Compound; Symmetry; Case; Functional; Volume per atom [Å³/atom]; expt.
CuAu-ordered In₀.₅Ga₀.₅P; P4̄m2, tetragonal; -; DFT (PBEsol); 22.9; -
CsMnI3; P63/mmc; -1.2% biaxial strain in the (0001) plane; DFT (r2SCAN); 40.4; unstrained CsMnI3 (P63/mmc): volume = 40.42 Å³/atom (diffraction)
CsCl-type MgLu; -; -; DFT (PBEsol); 25.0; volume = 25.33 Å³/atom (diffraction)
cubic Fe₄Co₃Pd; Im3̄m, cubic; +3% axial strain in the [111] direction; SevenNet-l3i5 (machine-learned potential); 12.6; -
Ga2AlN2As; P3m1; -; DFT (PBE); 14.9; -
tetragonal Sr₂TiCoO₆; P4/mmm, tetragonal; -; MACE-MPA-0 (machine-learned potential); 11.9; -
orthorhombic Zr₂WVO₈; Cmmm, orthorhombic; (001) in-plane biaxial strain of -1.5%; DFT (PBEsol); 11.6; -
tetragonal PbGeSi₁₄; P4̄m2, tetragonal; -; DFT (PBEsol); 21.1; -
monoclinic In₂GaP₃; Cm, monoclinic; -; MACE-MPA-0 (machine-learned potential); 24.7; -
Pt2Si; I4/mmm; +2.4% uniaxial strain along [100]; DFT (PBEsol); 15.4; unstrained Pt2Si (I4/mmm): volume = 15.49 Å³/atom (diffraction)
monoclinic SnMoO₅; Pm, monoclinic; -; DFT (PBE); 14.0; -
orthorhombic AlB₃P₄; Amm2, orthorhombic; -; rVV10; 18.6; -